First-principles data

Q: What does HSE06 hybrid DFT give for TaPd2 (space group Immm, No. 71) (-1.5% biaxial strain in the (100) plane)?
A: The theoretical bandgap is 0.0 eV.

Task: estimate the HISS result for TiS (space group P63/mmc) (-2.4% biaxial strain in the (10-10) plane).
Answer: theoretical bandgap 0.0 eV

Q: What does HSEsol give for HgHfPd (space group P4/nmm, No. 129) (on the lattice of MgHfPd)?
A: The theoretical bandgap is 0.0 eV.

As measured, Ga0.25Al0.75As (alloy, F-43m) has a band gap of 2.0 eV (300 K, indirect, Schottky barrier photoresponse).
Task: estimate the HSE06 hybrid DFT result for ordered Ga0.25Al0.75As (space group P-4m2, No. 115).
Answer: theoretical bandgap 2.1 eV

When In0.25Ga0.75N (alloy, P63mc) is measured, the band gap is 2.55 eV (film, 105 nm, 295 K, optical transmission).
Q: What does SOGGA give for ordered In0.25Ga0.75N (space group Pmm2, No. 25) (at 8 GPa)?
A: The theoretical bandgap is 1.0 eV.

Q: What does HSE06 hybrid DFT give for Na3Ag2F4Br (space group Cm, No. 8)?
A: The theoretical bandgap is 3.3 eV.

Task: estimate the DD-RSH-CAM result for Li2H4O2BrI (space group Pmm2, No. 25) (-0.5% uniaxial strain along [001]).
Answer: theoretical bandgap 6.5 eV

Q: What does r2SCAN meta-GGA give for Co2ZnGe2 (space group P-3m1, No. 164) (on the lattice of Co2SiGe2)?
A: The theoretical bandgap is 0.0 eV.